Calculated properties

formula & space group & case & functional & remark & result & measured \\
\hline
ordered In₀.₅Ga₀.₅S & P6̄m2 & ε_biax = +4.5% in the (0001) plane & r2SCAN+rVV10 & - & minimum optical phonon frequency ω_min at the Γ point (imaginary modes negative) 28.58 cm-1 & - \\
ordered Cd₀.₂Zn₀.₈Se & R3m & - & DFT-LDA & - & calculated VBM–CBM gap 0.65 eV & Cd0.2Zn0.8Se (alloy, zincblende, F-43m): band gap = 2.37 eV (film, 300 K, spectroscopic ellipsometry) \\
HfFe₂ & Fd3̄m & - & GGA-PBE & - & atomic volume 14.2 Å3/atom & - \\
MgC2 & I4/mmm & - & DFT-LDA & - & atomic volume 11.5 Å3/atom & - \\
KCdLuH6 & P3m1 & on the lattice of KMgLuH6 & PBE+D4 & - & calculated VBM–CBM gap 0.78 eV & - \\
WGeO₄ & Pnna & ε_biax = +0.5% in the (010) plane & GGA-PBE & - & hole effective mass (harmonic mean over directions) 2.998 m_e; elastic strain energy 0.182 meV per atom; average of the two in-plane principal stresses (tension taken as positive) 0.750 GPa & - \\
Pb₃TiZr₂O₉ & Cmmm & - & DFT-LDA & - & electron effective mass 0.37 m_e & - \\
InAlPAs & R3m & +1% biaxial strain in the (0001) plane & GGA-PBEsol & - & minimum optical phonon frequency ω_min at the Γ point (imaginary modes negative) 67.09 cm-1 & - \\
Al₂NP & R3m & - & MS2 & - & heat of formation -0.75 eV per atom & - \\
PtPdGeSi & Pmn2₁ & - & GGA-PBEsol & - & DOS within ~0.2 eV of EF 0.245 states/eV per atom & - \\
ScTlS2 & P63/mmc & +2.4% biaxial strain in the (10-10) plane & GGA-PBE & without LO-TO splitting & highest-frequency Γ mode without LO–TO splitting 344 cm-1 & - \\
CaH₄ZnO₄ & - & 2D sheet & GLLB-SC & doubtful & hole effective mass (harmonic mean over directions) 1.543 m_e & - \\
Au₂AgSb & Amm2 & - & r²SCAN & - & mass per unit volume 13.10 g/cm³; mean nearest-neighbour distance 2.830 angstrom; a 4.672 angstrom; unit-cell edge length b 6.898 angstrom; c 9.810 angstrom; average of the 12 shortest interatomic distances from the Sb site 3.107 angstrom & - \\
ZnCd2Hg3S3Te3 & Cm & +1% biaxial strain in the (001) plane, other dimensions held & r²SCAN & - & mean nearest-neighbour distance 2.555 angstrom; min. Te–1NN distance 2.632 angstrom; longest Te bond length in the first coordination shell 2.841 angstrom & - \\
MnSe & P6₃/mmc & - & r²SCAN & not the ground state; doubtful: it relaxed to a cell whose proportions differ from the given one's by over 8% & minimum optical phonon frequency ω_min at the Γ point (imaginary modes negative) 95.35 cm-1 & - \\
cubic CaTiO₃ & Pm3̄m & - & GGA-PBEsol & - & minimum optical phonon frequency ω_min at the Γ point (imaginary modes negative) -136.1 cm-1; one-third of the trace of the high-frequency dielectric tensor 6.315 & CaTiO3 (Pnma): electronic permittivity = 6 (300 K) \\